zinc-blende TiC (F-43m) by LDA → V/N 12.5 Å^3/atom [experimental value: TiC (Fm-3m): volume 10.13 Å³/atom (diffraction)]